First-principles data

When a two-dimensional crystal of gallium monoselenide is calculated with AM05, the ionization potential is 5.76 eV. We ran PET-OMat-S (machine-learned potential) on a two-dimensional crystal of hafnium(IV) sulfide (+1% uniaxial strain along a shortest lattice vector) and found that its energy relative to the unstrained cell is 0.849 meV/atom and its uniaxial stress, positive in tension is 0.706 N/m. When B2 YZn [Pm-3m] is calculated with PBE, the density of states within about 0.2 eV of the Fermi level is 1.128 states/eV per atom, the mean Fermi velocity is 3.049 10⁵ m/s, the shear modulus (Hill average) is 32.95 GPa, the Young's modulus (Hill average) is 83.60 GPa, the elastic constant C11 is 89.43 GPa and the elastic constant C12 is 45.54 GPa. As measured, it has a C11 of 94 GPa and a C12 of 46.5 GPa (single crystal, single-crystal measurement). We ran PBE on GaP [P63mc] (on the lattice of InP) and found that its lowest optical phonon at the zone centre (negative if imaginary) is 80.54 cm⁻¹. When IrPt7Si8 [Pm] is calculated with LAK (remark: doubtful: it includes the strain energy of another functional's geometry), the formation energy is -0.63 eV per atom. We ran LDA on GaInAsSb [R3m] and found that its volume is 27.7 Å³ per atom. When ZrMnGa2 [Cmmm] is calculated with PET-OMat-S (machine-learned potential) (remark: without LO-TO splitting), the highest zone-center phonon frequency is 234 cm⁻¹. We ran MEAM (force field) on CoFe7 [P2/m, monoclinic] (+1.6% biaxial strain in the (100) plane, other dimensions held) and found that its energy relative to the unstrained cell is 8.007 meV/atom and its mean in-plane stress, positive in tension is 6.587 GPa.